DFT results

MoSbF$_6$ (R$\bar{3}$) was studied in mBJ, where its hole mass (harmonic mean over directions) equals 3.089 m_e and its largest spin moment on one atom equals 2.673 μB.
Within PET-OMat-S (machine-learned potential), HfTa2Zn3 (P4/mmm) (remark: without LO-TO splitting) is found to have a highest zone-center phonon of 205 cm-1.
Within HISS+SOC, the tungsten arsenide W$_3$As$_4$ (I4/mmm) is found to have a computed band gap of 0.00 eV.
Within DFT (PBEsol), SrLi$_6$Zn$_4$ intermetallic (P$\bar{6}$m2) is found to have a density of states within about 0.4 eV of the Fermi level of 0.488 states/eV per atom.
Ru2As3P (Pm) was studied in DFT (r2SCAN), where its onset of strong absorption (10 per μm) equals 1.408 eV, its reflectance at 589 nm equals 44.47 %, its refractive index at 589 nm equals 4.733, its extinction coefficient at 589 nm equals 1.109, its refractive index at 193 nm equals 1.537 and its extinction coefficient at 193 nm equals 3.073.
Li$_2$InGaSe$_2$Te$_2$ (P1) was studied in DFT (PBEsol), where its formation energy equals -0.67 eV/atom.
Within MS1, FeS (P-6m2) (at 12 GPa) (remark: not the ground state) is found to have a magnetic moment of 1.37 μB/atom.
Within DFT (PBEsol), MgNbRuAl (F-43m) is found to have a lowest optical phonon at the zone centre (negative if imaginary) of 187.8 cm⁻¹ and a birefringence (extraordinary less ordinary index) of 0.000.
Y2Co5Sb2 (P4/mmm) was studied in DFT (r2SCAN), where its density of states within about 0.2 eV of the Fermi level equals 0.497 states/eV per atom, its spin polarisation near the Fermi level equals -18.37 % and its largest spin moment on one atom equals 1.921 μB.
Within r²SCAN+rVV10, Pb5Se2I6 (C2/m) (on the lattice of Pb5S2I6) is found to have a mean distance to the nearest neighbour of 3.049 Å and a mean distance from the Se site to its 4 nearest neighbours of 2.850 Å.
In$_2$HfBr$_2$I$_4$ (C2/m) (+3% biaxial strain in the (100) plane, other dimensions held) was studied in hybrid DFT (HSE06), where its computed band gap equals 2.89 eV.
In experiments on BaZrO3 (cubic perovskite, Pm-3m), the smallest direct gap is 4.86 eV (UV-visible transmittance). Within DD-RSH-CAM, the barium zirconium oxide BaZrO$_3$ (R$\bar{3}$) is found to have a computed smallest direct gap of 7.150 eV.
Within DFT (PBEsol), PtAs (P63/mmc) is found to have an elastic constant C13 of 121.6 GPa, an elastic constant C33 of 323.9 GPa, an elastic constant C44 of 13.20 GPa and a Poisson's ratio (Hill average) of 0.422.
Nb2WMo (P4/mmm) was studied in PET-OMat-S (machine-learned potential), where its formation energy equals -0.06 eV/atom.
Within r²SCAN+rVV10, TiMoS2Te2 (P-6m2) (remark: doubtful: it includes the strain energy of another functional's geometry) is found to have a formation energy of -0.84 eV/atom.
CdSiS (P3m1) was studied in rev-vdW-DF2, where its density equals 4.312 g/cm³, its mean distance to the nearest neighbour equals 2.598 Å, its lattice constant a equals 3.230 Å, its lattice constant c equals 7.355 Å and its mean distance from the Cd site to its 12 nearest neighbours equals 3.386 Å.
Y$_3$Zn$_2$Ga intermetallic (P$\bar{3}$m1) (+0.8% biaxial strain in the (0001) plane) was studied in hybrid DFT (HSE06), where its computed band gap equals 0.00 eV.
Within DFT (PBEsol), the manganese zinc scandium selenide MnZnSc$_4$Se$_8$ (F$\bar{4}$3m) is found to have a computed band gap of 0.00 eV.
Within DFT (r2SCAN), the copper iron selenide CuFe$_5$Se$_8$ (F$\bar{4}$3m) (remark: doubtful: the cell isn't fully relaxed) is found to have a formation energy of -0.25 eV/atom.
Pt$_3$Ni intermetallic (P6$_3$/mmc) (at 8 GPa) was studied in SCAN, where its computed band gap equals 0.00 eV.
the magnesium antimonide MgSb$_2$ (Cmce) was studied in SevenNet-l3i5 (machine-learned potential) (remark: without LO-TO splitting), where its highest zone-center phonon equals 228 cm-1.
Within PET-OMat-S (machine-learned potential), the uranium iridium silicide UIrSi$_2$ (Immm) is found to have a bulk modulus of 150 GPa.
Within PET-OMat-S (machine-learned potential), HfZnPd$_6$ intermetallic (P4/mmm) is found to have a lowest optical phonon at the zone centre (negative if imaginary) of 52.72 cm⁻¹.
Within EAM (force field), AlCo2Cu5 (C2/m) is found to have a lowest optical phonon at the zone centre (negative if imaginary) of 99.31 cm⁻¹.
LaNi$_4$In intermetallic (Cmmm) was studied in DFT (PBEsol), where its reflectance at 589 nm equals 62.93 %, its refractive index at 589 nm equals 2.263, its extinction coefficient at 589 nm equals 3.711, its refractive index at 193 nm equals 1.201 and its extinction coefficient at 193 nm equals 1.594.
the tin platinum sulfide SnPtS$_4$ (P3m1) was studied in r²SCAN+rVV10, where its elastic constant C13 equals 16.14 GPa, its elastic constant C33 equals 29.66 GPa, its elastic constant C44 equals 10.66 GPa and its Poisson's ratio (Hill average) equals 0.246.
the lead mercury sulfide PbHgS$_2$ (P3m1) (at 2 GPa) was studied in DFT-LDA, where its hole mass (harmonic mean over directions) equals 0.632 m_e.
Within hybrid DFT (HSE06), Sc2PdGa2 (P4/mbm) is found to have a density of states within about 0.2 eV of the Fermi level of 0.495 states/eV per atom, a shear modulus (Hill average) of 49.66 GPa, a Young's modulus (Hill average) of 127.9 GPa, an elastic constant C11 of 146.5 GPa, an elastic constant C12 of 112.5 GPa and an elastic constant C13 of 62.96 GPa.
B-type Y$_2$O$_3$ (+1.5% biaxial strain in the (010) plane) was studied in DFT (PBEsol), where its hole mass (harmonic mean over directions) equals 1.284 m_e, its energy relative to the unstrained cell equals 4.578 meV/atom and its mean in-plane stress, positive in tension equals 3.771 GPa.
Within hybrid DFT (HSE06), Ta$_7$Ru intermetallic (I4/mmm) is found to have a formation energy of -0.19 eV/atom.
PbAu$_2$SiSe$_4$ (I222) was studied in DFT (r2SCAN), where its electron effective mass equals 0.45 m_e.
Cd$_4$GeSiO$_8$ (P2/m) (+2.4% biaxial strain in the (010) plane, other dimensions held) was studied in hybrid DFT (HSE06), where its computed smallest direct gap equals 2.040 eV.